Computed values

crystal & space group & system & experimental value & functional & remark & result \\
\hline
ordered CdTe$_{0.5}$Se$_{0.5}$ & P$\bar{4}$m2 & - & - & r2SCAN+rVV10 & - & r2SCAN Boltzmann-transport lattice thermal conductivity κ$_l$ along the best-conducting direction at 300 K 3.63 W/m-K \\
Sc3Hf4N8 & C2/m & (010) surface & - & r2SCAN & - & surface energy γ 1.38 J/m2 \\
NiPtF6 & R-3 & temperature: 300, mass of: Pt, mass: 72.6 & - & Boltzmann equation in r2SCAN, with Pt's mass set to 72.6 & - & mean relative phonon linewidth at 300 K (BTE, r2SCAN, one element's mass changed) 2.18 %; off-diagonal share of the phonon thermal conductivity at 300 K from r2SCAN Boltzmann transport with one atomic species assigned a different mass 2.93 %; four-phonon scattering fraction for heat-carrying modes at 300 K from the Boltzmann transport equation with r2SCAN and an altered atomic mass for one element 7.8 %; mean free path Λ$_{50}$ at which the normalized cumulative κ$_{lat}$ reaches 0.5 (r²SCAN BTE, one element's mass modified, T = 300 K) 35.2 nm \\
Cu$_2$HgSiSe$_3$S & Cm & temperature: 300, mass of: Hg, mass: 112.4 & - & Boltzmann equation in r2SCAN, with Hg's mass set to 112.4 & - & Tr(κ$_{ph}$)/3 at T = 300 K from the phonon Boltzmann equation at the r2SCAN level, with one atomic species assigned a different mass 1.68 W/m-K; lattice thermal conductivity along the most conductive direction at 300 K (BTE, r2SCAN, atomic mass of one element changed) 1.85 W/m-K; r2SCAN BTE phonon thermal conductivity κ$_{ph}$ in the direction of poorest heat conduction at 300 K, with one element assigned a different mass 1.37 W/m-K; lattice thermal conductivity anisotropy κ$_{max}$/κ$_{min}$ at 300 K with one element's mass changed (BTE, r2SCAN) 1.35; orientationally averaged lattice thermal conductivity κ$_l$ at 300 K with monoisotopic elements and mass substitution on one species (Peierls–Boltzmann equation, r2SCAN) 1.69 W/m-K; mean relative phonon linewidth at 300 K (BTE, r2SCAN, one element's mass changed) 4.31 % \\
Lu$_3$Fe$_7$Co$_2$ & R$\bar{3}$m & - & - & r2SCAN & - & mean atomic volume 14.9 A^3/atom \\
CuGa$_3$As$_2$Se$_2$ & P$\bar{4}$m2 & - & - & r2SCANh & - & theoretical energy band gap 0.93 eV \\
NdBi$_3$S$_6$(100) slab & P2$_1$/m & - & - & r2SCAN+rVV10 & - & surface energy γ 0.44 J/m2 \\
PdVO$_3$ & P$\bar{1}$ & - & - & r2SCAN+U & without scattering by spins & BTE-calculated LTC along the a axis at 300 K using r2SCAN+U 11.54 W/m-K; lattice contribution to the thermal conductivity along b at 300 K (Peierls–Boltzmann equation, r2SCAN with a Hubbard U correction) 7.28 W/m-K; c-axis lattice thermal conductivity at 300 K from the Boltzmann transport equation with r2SCAN+U 8.80 W/m-K; maximum directional κ$_L$ at 300 K from the r2SCAN+U phonon Boltzmann transport equation 12.71 W/m-K; r2SCAN+U BTE mean phonon thermal conductivity at 300 K neglecting phonon-isotope scattering 10.70 W/m-K \\
RbNa$_2$CrO$_4$ & I$\bar{4}$2m & - & - & r2SCAN+U, with HSE06's ε∞ & - & highest Γ-point phonon frequency including LO–TO splitting 890 1/cm \\
ScTi2N3 & P-3m1 & - & - & r2SCAN & - & phonon-limited resistivity at 300 K along the most conductive direction (r2SCAN) 24.11 micro-ohm cm; resistivity ratio of the least conductive to the most conductive direction at the r2SCAN level 1.55; phonon contribution to the resistivity at 77 K (Ziman formula, r2SCAN meta-GGA) 2.06 micro-ohm cm; r2SCAN phonon-limited TCR at 300 K 0.448 % per K; Drude relaxation time at 300 K (r2SCAN) 6.8 fs; ħω_p (r²SCAN) 5.12 eV \\
orthorhombic CaZrO$_3$ & - & - & volume = 12.87 Å³/atom (diffraction) & r2SCAN & - & mean atomic volume 12.9 A^3/atom \\
Ti3Nb2C4 & C2/m & - & - & r2SCAN & - & r2SCAN square-wire resistivity ρ (w = 8 nm, T = 300 K, any SOC correction included) 38.1 micro-ohm cm; r2SCAN Drude scattering time τ of electrons at 300 K, including any SOC correction 16.0 fs; electrical resistivity due to phonon scattering at 77 K in the Ziman approximation, using r2SCAN with any correction for spin-orbit interaction 2.23 micro-ohm cm; plasma frequency ω$_p$ (r²SCAN, with any spin-orbit correction) 3.19 eV; temperature coefficient of the phonon-limited resistivity at 300 K (r2SCAN, with any spin-orbit correction) 0.469 % per K; maximum-to-minimum directional resistivity ratio from r2SCAN with any spin-orbit coupling correction 1.82 \\